Computed values

When RbI2Cl (R3m, no. 160) is calculated with r²SCAN+rVV10, the volume is 38.5 Å^3/atom.
We ran r2SCAN meta-GGA on Li2Ge4O9 (Pca2_1, no. 29) and found that its volume is 11.4 Å^3/atom. Experiment gives it a volume of 11.36 Å³/atom (90 K, diffraction).
We ran r²SCAN, for the best-conducting or the mean polarisation on the Na-Au compound Na2Au (Pnma, no. 62) and found that its energy of the first plasmon for the polarisation of highest conductivity or averaged over polarisations is 7.41 eV.
We ran r2SCAN meta-GGA on CaLu2C6 (I4/mmm) and found that its volume is 13.4 Å^3/atom.
When Cs2LiAsO4 (Cmc2_1, no. 36) is calculated with HSE06 hybrid DFT, the computed Eg is 5.95 eV.
We ran r2SCAN meta-GGA on ZnIn2S4 (zinc indium sulfide) (P2_1/m, no. 11) and found that its computed Eg is 1.95 eV. Experiment gives ZnIn2S4 (hexagonal, P63mc) a band gap of 2.5 eV (powder, 300 K, UV-Vis diffuse reflectance).
When Li2HgO2 (lithium mercury oxide) (I4/mmm, no. 139) is calculated with r2SCAN meta-GGA, the calculated density is 7.07 g/cm^3 and the cohesion energy is 3.21 eV atom⁻¹.
When layered perovskite K2MgF4 is calculated with r2SCAN meta-GGA (remark: without LO-TO splitting), the highest Γ-point phonon frequency is 495 cm-1.
When Th3Cd2C (thorium cadmium carbide) (Pmmm, no. 47) is calculated with r2SCAN meta-GGA, the heat of formation is -0.27 eV atom⁻¹.
We ran isotropic Eliashberg theory in PBEsol on the La-Mg-Ni compound LaMg2Ni (Cmcm, no. 63) and found that its superconducting transition temperature from isotropic Eliashberg theory is 0.2 K.
We ran r²SCAN+rVV10 on Rb2AgBiCl6 (rubidium silver bismuth chloride) (Fm-3m, no. 225) and found that its calculated density is 3.85 g/cm^3, its decomposition energy (negative if stable) is 29 meV per atom and its cohesion energy is 3.10 eV atom⁻¹.
We ran PBE0 on pyrochlore Y2Ti2O7 and found that its volume is 11.6 Å^3/atom. Experiment gives Y2Ti2O7 (Fd-3m) a volume of 11.70 Å³/atom (293 K, diffraction).
We ran r²SCAN+rVV10 on CsCuF4 (cesium copper fluoride) (P4/mmm, no. 123) and found that its computed Eg is 1.09 eV.
We ran r²SCAN+U on CoO2H (Pnnm, no. 58) and found that its highest Γ-point phonon frequency without LO–TO splitting is 1582 cm-1.
We ran BSE on r²SCAN on (HF)(ClF) (Cmc2_1, no. 36) and found that its BSE core-exciton binding energy of the first Cl K-edge peak is 7.5 eV.
When RbCaBr3 (rubidium calcium bromide) (Pnma, no. 62) (temperature: 300) is calculated with r2SCAN meta-GGA, the max-to-min anisotropy ratio of the phonon thermal conductivity at room temperature from r²SCAN BTE calculations is 1.14, the r2SCAN BTE coherent share of κ_lat at room temperature is 31 % and the 4ph scattering rate Γ_4ph normalised by the total rate for heat-carrying modes at room temperature (BTE with r2SCAN force constants) is 22 %.
We ran HSE06 hybrid DFT on LaAcO2F2 (P-4m2) and found that its computed minimum direct band gap is 6.14 eV and its computed Eg (with SOC) is 5.91 eV.
When AuAlGeSe4 (Pccm, no. 49) is calculated with r2SCAN meta-GGA, the volume is 28.0 Å^3/atom.
We ran r2SCAN meta-GGA on MgIn2Se4 (R-3m) and found that its computed minimum direct band gap is 0.87 eV.
We ran HSE06 hybrid DFT on PdSiS (Pca2_1, no. 29) and found that its computed Eg is 0.90 eV.
When NaBaCu2As2 (sodium barium copper arsenide) (P-3m1, no. 164) is calculated with r²SCAN+rVV10, the energy width of the hyperbolic regime is 0.45 eV, the chroma √(a*² + b*²) is 18, the lightness in CIE L*a*b* colour space is 63, the a* value is 9, the CIE 1976 colour parameter b* is 16 and the plasma energy (minimum over polarisation directions) is 1.03 eV.
We ran HSE06 hybrid DFT on In3AlF6 (Pnnm) and found that its computed Eg is 1.87 eV.
When CaRu2P2 (I4/mmm) (wavelength: 633, thickness: 10) is calculated with r²SCAN, from the optical spectrum, the ωp,intra is 4.20 eV.
We ran HSE06 hybrid DFT on NaRhS2 (R3m) and found that its computed minimum direct band gap is 2.14 eV.